trigonal PbGeCS in P3m1, -1% (0001) biaxial strain | PBEsol+D3(BJ) (remark: doubtful) | density of states N(E) averaged over approximately EF ± 0.2 eV: 0.117 states/eV per atom
wurtzite HgS, at the lattice parameters of CdS | PBE0 (remark: doubtful: the run may have ended in a false, metastable or unconverged electronic or spin state) | calculated bandgap: 0.00 eV; vs lab value: unstrained HgS (cinnabar (alpha), P3121): band gap 2.1 eV (direct)
trigonal ordered Cd0.5Zn0.5S in P3m1 | PBE | stiffness matrix element C33: 115.5 GPa | stiffness matrix element C44: 19.31 GPa | Poisson's ratio νH in the Hill approximation: 0.331 | aggregate compressional wave velocity VP: 4.529 km s⁻¹ | vt (polycrystal): 2.274 km s⁻¹ | Debye temperature from elastic constants: 266.8 K
RuNiCl6, sheet | PBEsol | ⟨dNN⟩: 2.276 angstrom | z_max − z_min of the atomic positions: 2.527 angstrom | lattice parameter along the a axis: 5.882 angstrom | mean distance d_avg of the 6 nearest atoms from the Ni site: 2.271 angstrom
tetragonal K2PtBr4 in P4/mmm | PET-OMat-S (machine-learned potential) | V/N: 36.2 Å^3/atom
monoclinic HfIr2NiSi4 in Pm, -0.8% (010) biaxial strain | PBE | V/N: 14.6 Å^3/atom
trigonal AlBN2 in P3m1, -4.5% (0001) biaxial strain | PBE | εs: 8.8
zinc-blende GaN in F-43m | PET-MAD-S 1.6 (machine-learned potential) | V/N: 11.4 Å^3/atom; vs lab value: GaN (P63mc): volume 11.52 Å³/atom (diffraction)
hexagonal LaCl3 in P6_3/m | LDA | calculated bandgap: 4.04 eV; vs lab value: band gap 7.0 eV
rhombohedral ordered ZnSe0.5Te0.5 in R3m | Stillinger-Weber (force field) | V/N: 25.6 Å^3/atom
trigonal Ge2SbAsTe5 in P3m1, -1.6% strain applied along the [1-100] axis | HSE06@PBE (remark: doubtful: the step to a band edge, which was taken from another method's bands, may not hold here) | calculated direct band gap: 0.376 eV
tetragonal ordered PbZr0.5Ti0.5O3 in P4mm | r2SCAN | ΔE (vs. P4/mmm phase): -44.04 meV per atom
hexagonal BiTeCl in P6_3mc, +2% (0001) biaxial strain | PBE+D3(BJ) (remark: without LO-TO splitting) | highest Γ-point phonon frequency: 186 cm⁻¹
orthorhombic CsAgO in Cmcm | PBEsol | calculated direct band gap: 1.438 eV
monoclinic GaIn2BN4 in Pm | PBE | density ρ: 6.150 g/cc | ⟨dNN⟩: 1.815 angstrom | lattice parameter along the a axis: 5.348 angstrom | lattice parameter b: 3.317 angstrom | lattice constant c: 5.575 angstrom | β angle of the conventional unit cell: 91.28 degrees
orthorhombic Ta2TiNbO8 in Imm2, at the lattice parameters of Ta2TiVO8 | PBE | density of states N(E) averaged over approximately EF ± 0.4 eV: 0.458 states/eV per atom
tetragonal ordered SrZr0.5Ti0.5O3 in P4mm | PBE | density ρ: 5.056 g/cc | ⟨dNN⟩: 2.118 angstrom | lattice parameter along the a axis: 4.044 angstrom | lattice constant c: 8.240 angstrom | closest interatomic contact involving titanium: 1.827 angstrom
InSbTe3, nanosheet, -3% in-plane biaxial strain | r2SCAN | calculated bandgap: 0.15 eV
orthorhombic MoGeSi in Fdd2 | rSCAN | density of states N(E) averaged over approximately EF ± 0.2 eV: 0.233 states/eV per atom
wurtzite InP in P6_3mc | PET-MAD-S 1.6+D3(BJ) (machine-learned potential) | bulk modulus B0: 67 GPa; vs lab value: InP (F-43m): bulk modulus 71.1 GPa
monoclinic NaFeSn2F11 in C2/m | PBE+U | lattice parameter along the a axis: 9.155 angstrom | lattice parameter b: 6.796 angstrom | lattice constant c: 7.835 angstrom | β angle of the conventional unit cell: 115.8 degrees
rhombohedral Mg6ZnS7 in R-3m, +2% uniaxial deformation along [0001], cell otherwise fixed | r2SCAN+D3(BJ) | effective mass of electrons: 0.44 m_e
GeBiIn3Te7 in P3m1 | rVV10 | density ρ: 6.453 g/cc | ⟨dNN⟩: 3.020 angstrom | lattice parameter along the a axis: 4.387 angstrom | lattice constant c: 23.45 angstrom | mean distance d_avg of the 6 nearest atoms from the In site: 3.089 angstrom
monoclinic ordered Ga0.75Al0.25N in Cm, +2.4% uniaxial deformation along [001], cell otherwise fixed | GFN1-xTB (tight binding) | strain energy: 3.887 meV per atom | longitudinal stress in uniaxial tension (+) or compression (−): 3.961 GPa
monoclinic K3Mn2SbO6 in C2/m | PBE+U | total magnetic moment per atom: 0.00 Bohr magnetons per atom
monoclinic ordered Mg0.5Zn0.5Se in Cm, +2.4% strain applied along the [001] axis | PBE | directionally averaged hole effective mass (harmonic mean): 0.373 m_e | strain energy: 2.232 meV per atom | longitudinal stress in uniaxial tension (+) or compression (−): 1.313 GPa
Sc3SbTe6, nanosheet | HSE06 (remark: doubtful) | electron affinity: 4.61 eV
rhombohedral SnGeCO in R3m | SevenNet-0 (machine-learned potential) | shear modulus (VRH average): 19.53 GPa | Young's modulus (Voigt–Reuss–Hill average): 55.09 GPa | stiffness matrix element C11: 162.3 GPa | stiffness matrix element C12: 146.2 GPa | stiffness matrix element C13: 59.07 GPa | stiffness matrix element C33: 123.0 GPa
orthorhombic K2OsCl4Br2 in Imm2, pressurized to 0.5 GPa | PBE | density of states N(E) averaged over approximately EF ± 0.2 eV: 0.584 states/eV per atom | spin polarization P close to the Fermi level: -99.76 % | maximum site-projected spin moment: 1.408 μB
rutile HfO2 in P4_2/mnm, (001) biaxial strain, ε∥ = +3%, ε⊥ = 0 | LDA (remark: without LO-TO splitting) | highest Γ-point phonon frequency: 748 cm⁻¹; vs lab value: unstrained HfO2 (monoclinic, P21/c): highest zone-centre phonon 774 cm⁻¹ (highest Raman-active mode, Raman spectroscopy)
antiperovskite Ti3AlN, pressurized to 1.5 GPa | PET-MAD-S 1.6 (machine-learned potential) | min. optical phonon freq. at Γ (imag. as negative): 223.5 cm⁻¹
In6GaAs7 in R3m, +0.5% biaxial strain in the (0001) plane | PBE | V/N: 29.0 Å^3/atom